Calculated properties

CdZn3PbO6 (space group R3m) by SevenNet-l3i5 (machine-learned potential) -> isotropic shear modulus μ (Hill approximation) 31.58 GPa, VRH Young's modulus 87.09 GPa, C11 179.0 GPa, C12 107.1 GPa, C13 98.57 GPa, C33 131.4 GPa
WSe2 (space group P-6m2) by HSE06+D3 -> average volume per atom 20.8 A^3/atom; vs experiment: WSe2 (P63/mmc): volume 20.15 Å³/atom (diffraction)
CaYAu2Ga4 (space group Amm2) by LAK (remark: doubtful: it includes the strain energy of another functional's geometry) -> E_form -0.60 eV per atom
SrCaNb2O6 (space group Pmn21), +2.25% uniaxial strain along [010], other dimensions held by BEEF-vdW -> mean density of states in a window of roughly ±0.4 eV centred on EF 0.322 states/eV per atom
CaCoGe (space group P4/nmm), under an applied pressure of 9 GPa by DFT-PBEsol -> mean density of states in a window of roughly ±0.2 eV centred on EF 0.623 states/eV per atom
CuAgAs2O4 (space group P1) by MACE-MPA-0 (machine-learned potential) -> E_form -0.90 eV per atom
Cs2CrClBr5 (space group I4mm) by DFT-r2SCAN -> lattice parameter a 7.224 Å, c lattice constant 11.47 Å, density ρ 4.176 g/cm^3, mean NN distance 2.715 Å, shortest Cr nearest-neighbour distance 2.335 Å, first-shell Cr bond distance (max.) 2.526 Å
TiPt9Cu2 (space group I4/mmm), I4/mmm-ordered, unlike-pair fraction 56% by DFT-r2SCAN -> average volume per atom 14.7 A^3/atom
PdPtSe2O6 (space group P-1) by r2SCAN+rVV10 -> direction-averaged hole mass mh (harmonic mean) 2.548 m_e
Ti2RuC (space group P63/mmc) by PET-OMat-S (machine-learned potential) -> isotropic shear modulus μ (Hill approximation) 60.33 GPa, VRH Young's modulus 164.2 GPa, C11 308.3 GPa, C12 132.1 GPa, C13 133.4 GPa, C33 365.4 GPa
Cs2SeCl2Br4 (space group I4/mmm) by DFT-HSE06 -> CBM effective mass 0.55 m_e
PbMg2As2O8 (space group R-3) by TASK (remark: doubtful) -> direction-averaged hole mass mh (harmonic mean) 4.365 m_e
cubic perovskite BaMoO3 (space group Pm-3m) by DFT-r2SCAN -> mean density of states in a window of roughly ±0.4 eV centred on EF 0.406 states/eV per atom
Pd3Al (space group Pm-3m) by BEEF-vdW -> mean density of states in a window of roughly ±0.2 eV centred on EF 0.802 states/eV per atom, average Fermi velocity 3.410 10⁵ m/s, isotropic shear modulus μ (Hill approximation) 49.22 GPa, VRH Young's modulus 133.1 GPa, C11 183.3 GPa, C12 133.7 GPa
HfW2Se8 (space group P-3m1) by PET-OMAD-S+D3(BJ) (machine-learned potential) (remark: doubtful: it relaxed to a cell whose proportions differ from the given one's by over 8%) -> lowest zone-centre optic mode frequency (negative when imaginary) 18.16 cm-1
Kr (space group Fm-3m), at 4.5 GPa by HSE06+D3 (remark: doubtful) -> direction-averaged hole mass mh (harmonic mean) 1.126 m_e